Computed values

witherite (barium carbonate) [#62] was studied in AM05, where its lattice parameter a equals 6.476 Å, its b lattice parameter equals 5.305 Å and its c-axis length equals 8.894 Å. In the lab, it shows a = 5.31 Å (oP20, on the paper's own axes).

scheelite-type BaMoO4 [I41/a] was studied in rVV10, where its polycrystalline shear modulus G equals 26.0 GPa, its polycrystalline elastic modulus E equals 69.0 GPa, its orientation-averaged Poisson's ratio equals 0.325, its c11 equals 98.9 GPa, its c12 equals 59.2 GPa and its c13 equals 47.7 GPa.

Within r2SCANh, B2 ruthenium aluminide [#221] is found to have a lattice parameter a of 2.972 Å. As measured, it has a = 2.992 Å (diffraction).

3R-LaCuO2 was studied in revPBE, where its V/N equals 18.8 Å^3/atom. In the lab, LaCuO2 (R-3m) shows a volume of 18.10 Å³/atom (diffraction).

Ba2In2Se5 [#61] was studied in DFT-PBE, where its heat of formation equals -1.28 eV/atom.

Heusler Ni2VSn was studied in AM05 (remark: in its own antiferromagnetic order), where its magnetic moment per atom equals 0.00 μB per atom.

Within revPBE, Cs4Ge(P2Se6)2 [#29] (remark: it relaxed far from the starting structure) is found to have a V/N of 41.6 Å^3/atom. Experiment gives it a volume of 32.01 Å³/atom (293 K, diffraction).

NiSO4·H2O [#15] was studied in revPBE (remark: in its own antiferromagnetic order), where its magnetic moment per atom equals 0.00 μB per atom.

alpha-BiB3O6 [C2] was studied in BEEF-vdW, where its V/N equals 12.3 Å^3/atom. When it is measured, the volume is 11.13 Å³/atom (diffraction).

Within optB88-vdW, tetragonal barium tungstate (remark: without LO-TO splitting) is found to have a highest optical phonon frequency at Γ of 908 1/cm. As measured, it has a highest zone-centre phonon of 924 cm⁻¹ (scheelite, tetragonal, powder, Raman).

Bi2Mo2O9 [#14] was studied in r2SCAN+D4, where its V/N equals 14.8 Å^3/atom. As measured, Bi2Mo2O9 (P21/c) has a volume of 14.81 Å³/atom (diffraction).

calcite-type cadmium carbonate was studied in r2SCAN+D4, where its c33 equals 109 GPa, its c44 equals 37.4 GPa and its c66 equals 47.1 GPa.

Within DFT-HSE06, malayaite (CaSnSiO5) is found to have an optical permittivity ε_opt of 3.09.

CaB4O7 [P21/c] was studied in revPBE, where its heat of formation equals -2.47 eV/atom. In experiments on it, the formation enthalpy is -3488 kJ/mol, or -3.013 eV/atom (298 K).

Within vdW-DF-cx, BaSn5 [#191] is found to have a lattice parameter a of 5.368 Å and a c-axis length of 7.015 Å. Measurements on BaSn5 (P6/mmm) find a = 5.368, c = 7.097 Å (hexagonal, AlB2-derived variant, 300 K, powder x-ray diffraction with Si internal standard).

Within revPBE, hcp Dy [P63/mmc] is found to have a lattice parameter a of 3.661 Å and a c-axis length of 5.685 Å. Experimentally, it has a = 3.591, c = 5.65 Å (hcp (α), 297 K).

zircon-type yttrium chromate(V) was studied in r2SCAN0, where its heat of formation equals -2.69 eV/atom.

BiSeI [Pnma] was studied in DFT-HSE06, where its lattice parameter a equals 9.013 Å, its b lattice parameter equals 4.238 Å and its c-axis length equals 11.068 Å. Experimentally, BiSeI (Pnma) has a = 8.707, b = 4.22, c = 10.584 Å (on the paper's own axes).

TlAgSe2 [#162] was studied in r2SCAN+rVV10, where its V/N equals 27.6 Å^3/atom. When it is measured, the volume is 28.01 Å³/atom (diffraction).

NaCl-type calcium telluride (structure relaxed with r2SCAN+rVV10) was studied in G0W0@r2SCAN, where its calculated band gap E_g equals 3.28 eV. Measurements on it find an optical gap of 4.1 eV.

zinc-blende cuprous iodide was studied in optB86b-vdW, where its heat of formation equals -0.11 eV/atom. When it is measured, the formation enthalpy is -16.4 kcal/mol, or -0.356 eV/atom (298 K).

Within r2SCAN with independent particles and G0W0's gap, at long wavelengths, scandium trifluoride [#221] (at the r2SCAN geometry) is found to have a RI of 1.36 and a birefringence magnitude of 0.000. As measured, it has a refractive index of 1.401 (at 589 nm, only one index listed).

Within PBE+D3, magnetoplumbite-type strontium ferrite (remark: D3 may have made this false) is found to have a V/N of 10.5 Å^3/atom. In the lab, it shows a volume of 10.39 Å³/atom (diffraction).

Within r2SCANh, Nowotny chimney-ladder Mn15Si26 is found to have a m_spin(Mn) of 2.54 μ_B.

Within r2SCAN+D3, B19 TiPt [Pmma] (remark: in its own antiferromagnetic order) is found to have a magnetic moment per atom of 0.00 μB per atom.

Within SCAN, double perovskite Cs2TlAgBr6 is found to have a lattice parameter a of 11.113 Å. When it is measured, a = 11.08 Å.

Within PBE0, FePS3 [C2/m] (remark: in its own antiferromagnetic order) is found to have a magnetic moment per atom of 0.00 μB per atom.

NdFeO3 [Pnma] was studied in BLYP, where its V/N equals 12.6 Å^3/atom. In experiments on it, the volume is 11.82 Å³/atom (293 K, diffraction).

Within r2SCAN, at 300 K with vibrations, hauerite (manganese disulfide) is found to have a V/N of 18.8 Å^3/atom. When MnS2 (Pa-3) is measured, the volume is 18.76 Å³/atom (diffraction).

strontium hydroxide [#62] was studied in DFT (LDA), where its lattice parameter a equals 9.594 Å, its b lattice parameter equals 3.805 Å and its c-axis length equals 5.821 Å.

alpha′-NaV2O5 was studied in revPBE+D3, where its m_spin(V) equals 0.31 μ_B.

KSbSe2 [#2] (structure relaxed with r2SCAN+rVV10) was studied in DD-RSH-CAM with spin-orbit coupling, where its calculated band gap E_g equals 2.38 eV.